o-hafnium oxide (Pca21), uniaxial strain ε = -2% along [010]
functional: DFT (PBEsol)
mean atomic volume: 10.8 A^3/atom
expt.: unstrained HfO2 (P21/c): volume = 11.53 Å³/atom (diffraction)